Within PBEsol, Li6CoCl8 (I4/mmm) is found to have a lattice constant a of 7.138 Å and a lattice constant c of 10.10 Å.
orthorhombic Mg2 Se1 Te1 (Pmn2<sub>1</sub>) was studied in r²SCAN, where its lattice constant a equals 4.381 Å, its lattice constant b equals 7.643 Å and its lattice constant c equals 7.100 Å.
B on the Si site (B<sub>Si</sub>) (site 3 of 5) in trigonal C6 Pb1 Si5 (P3m1) (1 in 15) was studied in PBE, where its lattice constant a equals 3.166 Å, its lattice constant c equals 15.85 Å, its mean distance from the doped site to its 4 nearest neighbours equals 1.791 Å and its change in volume per atom equals -1.900 %.
Chevrel-phase lanthanum molybdenum sulfide was studied in r²SCAN, where its lattice constant a equals 9.201 Å and its lattice constant c equals 11.55 Å. Experiment gives it a = 9.12, c = 11.48 Å (rhombohedral, hexagonal axes).
monoclinic Sc1 Zn12 (C2/m) was studied in PBEsol, where its lattice constant a equals 10.02 Å, its lattice constant b equals 8.635 Å and its lattice constant c equals 5.075 Å.
orthorhombic Ag2 Br3 Li1 (Cmmm) was studied in PBEsol, where its lattice constant a equals 5.633 Å, its lattice constant b equals 16.92 Å, its lattice constant c equals 5.635 Å, its density equals 5.720 g/cm³, its mean distance to the nearest neighbour equals 2.793 Å and its shortest distance between two atoms equals 2.759 Å.
Within PBEsol, HfZr2TiO8 (Pm) is found to have a lattice constant a of 6.346 Å, a lattice constant b of 3.945 Å and a lattice constant c of 9.461 Å.
Within PBE, Nb on the Ti site (Nb<sub>Ti</sub>) in rutile (titanium dioxide) (1 in 8) is found to have a lattice constant a of 4.677 Å, a lattice constant c of 2.981 Å, a mean distance from the doped site to its 6 nearest neighbours of 1.997 Å and a change in volume per atom of 1.753 %.
B12AsP (R3m) was studied in r²SCAN, where its lattice constant a equals 6.057 Å and its lattice constant c equals 11.87 Å.
rhombohedral Al1 As1 Ga1 Sb1 (R3m) was studied in PBEsol, where its lattice constant a equals 4.170 Å and its lattice constant c equals 20.49 Å.
rhombohedral As2 Cd1 K4 (R-3m) was studied in r²SCAN, where its lattice constant a equals 5.788 Å and its lattice constant c equals 27.85 Å. In the lab, As2 Cd1 K4 (R-3m) shows a = 5.797, c = 27.724 Å (diffraction structure determination).
SnSi3C4 (R3m) was studied in PBE, where its lattice constant a equals 3.225 Å, its lattice constant c equals 31.79 Å, its density equals 4.367 g/cm³, its mean distance to the nearest neighbour equals 1.917 Å and its mean distance from Sn to its 4 nearest neighbours equals 2.107 Å.
Within PBE, P on the S site (P<sub>S</sub>) in rhombohedral thallium bismuth sulfide (R-3m) (under +1.5% of biaxial strain in the (0001) plane, 7.14% P) is found to have a lattice constant a of 4.219 Å, a lattice constant c of 21.69 Å, a mean distance from the doped site to its 6 nearest neighbours of 2.975 Å and a change in volume per atom of -1.428 %.
Within PBEsol, Zn substituting for Al (next to 2 Co and 6 Ni) in CoNi2Al3 (P-3m1) (1 in 18) is found to have a lattice constant a of 4.029 Å, a lattice constant c of 4.942 Å, a mean distance from the doped site to its 8 nearest neighbours of 2.493 Å and a change in volume per atom of -0.084 %.
As substituting for Te in CdZn3S2Te2 (Cmm2) (25% As) was studied in r²SCAN, where its lattice constant a equals 7.869 Å, its lattice constant b equals 8.326 Å, its lattice constant c equals 5.955 Å, its mean distance from the doped site to its 4 nearest neighbours equals 2.458 Å and its change in volume per atom equals -3.514 %.
Within PBEsol, monoclinic yttrium niobate (P2<sub>1</sub>) is found to have a lattice constant a of 5.161 Å, a lattice constant b of 5.178 Å and a lattice constant c of 5.334 Å.
cubic Hg1 Y1 (Pm-3m) was studied in PBE, where its lattice constant a equals 3.726 Å, its density equals 9.292 g/cm³, its mean distance to the nearest neighbour equals 3.227 Å and its mean distance from Hg to its 8 nearest neighbours equals 3.227 Å. In the lab, it shows a = 3.682 Å (diffraction).
Within PBEsol, Sn on the Ga site (Sn<sub>Ga</sub>) in tetragonal gallium phosphide (I-4m2) (under +2.4% of biaxial strain in the (001) plane, 1 in 16) is found to have a lattice constant a of 3.936 Å, a lattice constant c of 5.344 Å, a mean distance from the doped site to its 4 nearest neighbours of 2.528 Å and a change in volume per atom of 0.503 %.
rhombohedral Al4 Ga1 Sb5 (R3m) was studied in PBEsol, where its lattice constant a equals 4.349 Å and its lattice constant c equals 53.22 Å.
Si on the Sb site (Si<sub>Sb</sub>) in rhombohedral Bi1 Pt2 Sb1 Y2 (R3m) (1 in 4) was studied in PBE, where its lattice constant a equals 4.697 Å, its lattice constant c equals 23.15 Å, its mean distance from the doped site to its 4 nearest neighbours equals 2.739 Å and its change in volume per atom equals -1.079 %.
Within PBE+D3(BJ), Nb on the W site (Nb<sub>W</sub>) (next to 5 S and 1 Se) in monoclinic S5 Se1 W3 (Cm) (1 in 9) is found to have a lattice constant a of 12.17 Å, a lattice constant b of 3.203 Å, a lattice constant c of 9.542 Å, a mean distance from the doped site to its 6 nearest neighbours of 2.466 Å and a change in volume per atom of -0.131 %.
A freestanding sheet of Ge1 O2 Zn1 was studied in PBE, where its lattice constant a equals 3.849 Å, its mean distance to the nearest neighbour equals 2.025 Å, its height between the outermost atoms equals 1.436 Å and its mean distance from Ge to its 4 nearest neighbours equals 2.149 Å.
SnGe (R-3m) was studied in PBEsol, where its lattice constant a equals 4.321 Å, its lattice constant c equals 21.17 Å, its density equals 5.568 g/cm³, its mean distance to the nearest neighbour equals 2.556 Å and its shortest distance between two atoms other than H equals 2.465 Å.
Sn on the In site (Sn<sub>In</sub>) (site 1 of 7) in monoclinic As8 Ga1 In7 (Pm) (7.14% Sn) was studied in LDA, where its lattice constant a equals 7.353 Å, its lattice constant b equals 4.260 Å, its lattice constant c equals 14.05 Å, its mean distance from the doped site to its 4 nearest neighbours equals 2.634 Å and its change in volume per atom equals 1.088 %.
Within PBE, Pb on the In site (Pb<sub>In</sub>) in trigonal In1 N3 Sc2 (P-3m1) (1 in 6) is found to have a lattice constant a of 3.257 Å, a lattice constant c of 15.92 Å, a mean distance from the doped site to its 6 nearest neighbours of 2.419 Å and a change in volume per atom of 1.361 %.
Within PBEsol, rhombohedral Cr1 Mo2 N3 (R32) is found to have a lattice constant a of 4.829 Å, a lattice constant c of 16.42 Å, a density of 8.587 g/cm³, a mean distance to the nearest neighbour of 2.069 Å and a mean distance from Cr to its 6 nearest neighbours of 2.078 Å.
tetragonal tricobalt tetrasulfide (I4<sub>1</sub>/amd) was studied in r²SCAN, where its lattice constant a equals 6.540 Å and its lattice constant c equals 9.258 Å.
Sc on the Ti site (Sc<sub>Ti</sub>) in tetragonal Al9 Ti2 W1 (P4/mmm) (1 in 4) was studied in PBEsol, where its lattice constant a equals 3.994 Å, its lattice constant c equals 11.70 Å, its mean distance from the doped site to its 12 nearest neighbours equals 2.839 Å and its change in volume per atom equals 1.529 %.
Within PBEsol, Ga on the Ge site (Ga<sub>Ge</sub>) (site 1 of 3) in monoclinic Ge1 Si2 (Cm) (25% Ga) is found to have a lattice constant a of 6.726 Å, a lattice constant b of 11.66 Å, a lattice constant c of 6.793 Å and a change in volume per atom of 0.188 %.
Within LDA, monoclinic lead tungstate (C2/c) is found to have a lattice constant a of 7.614 Å, a lattice constant b of 11.64 Å and a lattice constant c of 5.384 Å.
Sb on the Cd site (Sb<sub>Cd</sub>) (site 2 of 4) in trigonal Cd4 Mg2 Se3 Te3 (P3m1) (1 in 12) was studied in PBEsol, where its lattice constant a equals 4.444 Å, its lattice constant c equals 21.65 Å, its mean distance from the doped site to its 4 nearest neighbours equals 2.907 Å and its change in volume per atom equals 1.348 %.
Within PBEsol, trigonal Cd1 Te2 Zn1 (P3m1) is found to have a lattice constant a of 4.424 Å and a lattice constant c of 7.329 Å.